Computed values

crystal  space group  system  method  remark  result  measured
Ta2Mo2CN  P2/m, no. 10  -  PET-MAD-S 1.6 (machine-learned potential)  -  elastic Debye temperature θD 368.2 K  -
InGaS2  -  sheet, two layers, turned 180°, S over In  r2SCAN meta-GGA  doubtful  VBM depth below vacuum 6.64 eV  -
Li2SrTaNbO7  I4mm, no. 107  (1+1) SL  revPBE  -  electron effective mass 0.43 m_0  -
CrFeCN  P3m1  4 + 4 superlattice  PET-OMat-S (machine-learned potential)  -  E_f 0.04 eV per atom  -
Fe2MnCoPd2Ni2  Pmmm, no. 47  (1+1) SL  MACE-MPA-0 (machine-learned potential)  -  bulk modulus K 165 GPa  -
WSeTe  -  atomically thin sheet, parallel-stacked bilayer, Se on top of W  PBE+D3(BJ)  -  calculated direct band gap 1.019 eV  -
ZrScRu6C2  P4/mmm, no. 123  (1+1) SL  GGA-PBEsol  doubtful: it includes the strain energy of another functional's geometry  E_f -0.34 eV per atom  -
BaSrZnMoO6  F-43m, no. 216  (1+1) SL  PET-OMAD-S+D3(BJ) (machine-learned potential)  -  elastic Debye temperature θD 466.6 K  -
CoNiSi2Ge2  P4mm, no. 99  (1+1) SL  rSCAN  doubtful: it includes the strain energy of another functional's geometry  E_f -0.23 eV per atom  -
CoZnOTe  P3m1, no. 156  -  LAK  -  net magnetic moment μ 0.66 Bohr magnetons per atom  -
Nb2Re  Fmmm, no. 69  -  GGA-PBEsol  -  N(E) within ~0.4 eV of EF 0.622 states/eV per atom  -
TiMoSeS  P3m1, no. 156  -  GGA-PBE  -  stiffness matrix element C33 304.5 GPa; stiffness matrix element C44 132.2 GPa  -
WSSe  -  atomically thin sheet  GGA-PBE  doubtful  CBM depth below vacuum 3.19 eV  -
LiCuSb  P63mc, no. 186  -  GGA-PBEsol  -  N(E) within ~0.4 eV of EF 0.376 states/eV per atom  -
AgTaO3  R-3c, no. 167  -  GGA-PBEsol  -  mean atomic volume 12.0 Å^3/atom  AgTaO3 (R3c): volume = 12.10 Å³/atom (diffraction)
LiAgGa2O4  P3m1, no. 156  (2+2) SL  SevenNet-0 (machine-learned potential)  -  mean atomic volume 12.7 Å^3/atom  -